Simulation summary

m-Ni4B3
functional: r2SCAN, from the Fermi surface
mean intraband plasma frequency: 2.97 eV

ScIrAl5 (P4/mmm, tetragonal)
functional: r2SCAN, from the Fermi surface
mean intraband plasma frequency: 4.74 eV

ScHf2Si2 (P4/mbm, tetragonal)
functional: r2SCAN, from the Fermi surface
mean intraband plasma frequency: 2.78 eV

PdBi (P63/mmc, hexagonal)
functional: r2SCAN+rVV10, from the Fermi surface
mean intraband plasma frequency: 7.20 eV

AlB (P63/mmc)
functional: r2SCAN, from the Fermi surface
mean intraband plasma frequency: 9.69 eV

LuFe2Ge2 (I4/mmm, tetragonal)
functional: r2SCAN, from the Fermi surface
mean intraband plasma frequency: 3.99 eV

CsNaCo4As4 (P4/mmm, tetragonal)
functional: r2SCAN, from the Fermi surface
mean intraband plasma frequency: 3.09 eV

WC-type rhenium monocarbide
functional: PBE, from the Fermi surface
mean intraband plasma frequency: 7.19 eV

Cs3Tl5 (C2/c, monoclinic)
functional: r2SCAN+rVV10, from the Fermi surface
mean intraband plasma frequency: 1.23 eV

BaCu3TeS2 (Ama2, orthorhombic)
functional: r2SCAN, from the Fermi surface
mean intraband plasma frequency: 2.30 eV

InTi4N3 (P63/mmc, hexagonal)
functional: r2SCAN, from the Fermi surface
mean intraband plasma frequency: 1.73 eV

LuY3C4Cl4 (Cm, monoclinic)
functional: r2SCAN+rVV10, from the Fermi surface
mean intraband plasma frequency: 3.98 eV

Th3Pd5 (P-62m, hexagonal)
functional: r2SCAN, from the Fermi surface
mean intraband plasma frequency: 3.37 eV

KAu4In6 (P-6m2, hexagonal)
functional: r2SCAN, from the Fermi surface
mean intraband plasma frequency: 5.08 eV

1T-tantalum diselenide (P-3m1, trigonal)
functional: r2SCAN, from the Fermi surface
mean intraband plasma frequency: 4.55 eV
measured: TaSe2 (P63/mmc): plasma energy = 0.746 eV (single crystal, along c, polarised reflectivity)

Y6C3I7 (Cm, monoclinic)
functional: PBE, from the Fermi surface
mean intraband plasma frequency: 1.12 eV

Ti2Ni4P3 (Amm2, orthorhombic)
functional: PBEsol, from the Fermi surface
mean intraband plasma frequency: 2.46 eV

BaIrAs (P63/mmc)
functional: r2SCAN+rVV10, from the Fermi surface
mean intraband plasma frequency: 4.46 eV

Sr3In3N (Cmcm, orthorhombic)
functional: r2SCAN+rVV10, from the Fermi surface
mean intraband plasma frequency: 3.81 eV

Y8Ru4N3 (P4mm, tetragonal)
functional: r2SCAN+rVV10, from the Fermi surface
mean intraband plasma frequency: 2.60 eV

BaTi3Bi4 (Fmmm, orthorhombic)
functional: r2SCAN, from the Fermi surface
mean intraband plasma frequency: 2.27 eV

Pd6Tl2B (Fm-3m, cubic)
functional: r2SCAN, from the Fermi surface
mean intraband plasma frequency: 4.16 eV

BaNi2Ge2 (Pnma, orthorhombic)
functional: r2SCAN, from the Fermi surface
mean intraband plasma frequency: 2.38 eV

Pd3Bi2S2 (C2/m, monoclinic)
functional: r2SCAN+rVV10, from the Fermi surface
mean intraband plasma frequency: 3.58 eV

Lu2ZrSb2 (P4/nmm, tetragonal)
functional: r2SCAN+rVV10, from the Fermi surface
mean intraband plasma frequency: 2.59 eV

NbMnSi (P-62m)
functional: r2SCAN, from the Fermi surface
mean intraband plasma frequency: 1.82 eV

NaTc3O9 (P-3m1)
functional: PBEsol, from the Fermi surface
mean intraband plasma frequency: 5.31 eV

VAl3 (I4/mmm)
functional: r2SCAN, from the Fermi surface
mean intraband plasma frequency: 2.26 eV

CuAg3Al9 (I4mm, tetragonal)
functional: r2SCAN+rVV10, from the Fermi surface
mean intraband plasma frequency: 7.06 eV

Y4ScGe3 (P-31m)
functional: PBE, from the Fermi surface
mean intraband plasma frequency: 1.61 eV

Nb2CCl2 MXene (P-3m1, trigonal)
functional: r2SCAN+rVV10, from the Fermi surface
mean intraband plasma frequency: 3.38 eV

NdIr2PtB2 (Cmmm)
functional: r2SCAN+rVV10, from the Fermi surface
mean intraband plasma frequency: 5.10 eV